First-principles data

Rb3P11 in No. 60
functional: r2SCAN+rVV10
atomic volume: 28.8 Å^3/atom

SmYGeBr2 in No. 156
functional: r2SCAN+rVV10
atomic volume: 29.5 Å^3/atom

NpZrS4 in No. 12
functional: r2SCAN+rVV10
atomic volume: 25.1 Å^3/atom

La2Ni4GaSi3 in No. 115
functional: r2SCAN meta-GGA
atomic volume: 16.4 Å^3/atom

Li3TbDy2Se6 in No. 12
functional: r2SCAN meta-GGA
atomic volume: 23.2 Å^3/atom

Sr5Ag3 in No. 140
functional: r2SCAN meta-GGA
atomic volume: 35.9 Å^3/atom

Cs2Mg3Br8 in No. 12
functional: r2SCAN+rVV10
atomic volume: 34.5 Å^3/atom

CsCeIn2Br6 in R3
functional: r2SCAN+U
atomic volume: 42.7 Å^3/atom

Ca2CoF7 in No. 62
functional: r2SCAN+U
atomic volume: 13.4 Å^3/atom

LaCo2Cu in No. 166
functional: r2SCAN meta-GGA
atomic volume: 18.3 Å^3/atom

Ce2UO6 in No. 164
functional: r2SCAN+U
atomic volume: 13.6 Å^3/atom

MgRh6SiSb3 in No. 187
functional: r2SCAN meta-GGA
atomic volume: 16.7 Å^3/atom

CaZrI6 in C2/c
functional: r2SCAN+rVV10
atomic volume: 41.0 Å^3/atom

NaPb2ScO6 in No. 146
functional: r2SCAN meta-GGA
atomic volume: 13.3 Å^3/atom

Cs2Na2USe4 in No. 12
functional: r2SCAN+rVV10
atomic volume: 31.8 Å^3/atom

Y2In5Sn in No. 55
functional: r2SCAN meta-GGA
atomic volume: 24.8 Å^3/atom

NiPt2Zn8 in No. 71
functional: r2SCAN meta-GGA
atomic volume: 14.1 Å^3/atom

MgHfZnIn in Pmmm
functional: r2SCAN meta-GGA
atomic volume: 19.2 Å^3/atom

Ba6AgZn2 in No. 71
functional: r2SCAN meta-GGA
atomic volume: 43.9 Å^3/atom

NaEuGa4 in No. 187
functional: r2SCAN meta-GGA
atomic volume: 20.8 Å^3/atom

NaIO3 in No. 62
functional: r2SCAN meta-GGA
atomic volume: 14.8 Å^3/atom
observed: volume = 14.94 Å³/atom (diffraction)

C16H11N3 in No. 2
functional: r2SCAN+rVV10
atomic volume: 9.9 Å^3/atom
observed: volume = 9.89 Å³/atom (293 K, diffraction)

Sc5Pd9Si7 in No. 174
functional: r2SCAN meta-GGA
atomic volume: 15.9 Å^3/atom

Cs3Rb2KH6 in No. 12
functional: r2SCAN+rVV10
atomic volume: 27.8 Å^3/atom